Benchmark for spinel ZnSc2Se4

Band gap. Calculations give 1.16 eV with DD-RSH-CAM with spin-orbit coupling, 0.00 eV with LDA, 1.26 eV with an optimally tuned hybrid with spin-orbit coupling, 0.45 eV with SCAN, 1.01 eV with HSE06, 0.93 eV with HSE06+D3, 1.07 eV with TASK, 0.00 eV with PBEsol, 0.88 eV with HSEsol, 1.54 eV with GW (G₀W₀@r2SCAN), 0.52 eV with r2SCAN, 1.07 eV with mBJ, 1.72 eV with evGW0 and 1.40 eV with G0W0 with spin-orbit coupling. Measurements give 1.35 eV (powder, diffuse reflectance).

Lattice constant a. Calculations give 10.9 Å with PBEsol, 11.01 Å with r2SCAN and 11.07 Å with PBE. Measurements give 10.942 Å (powder XRD).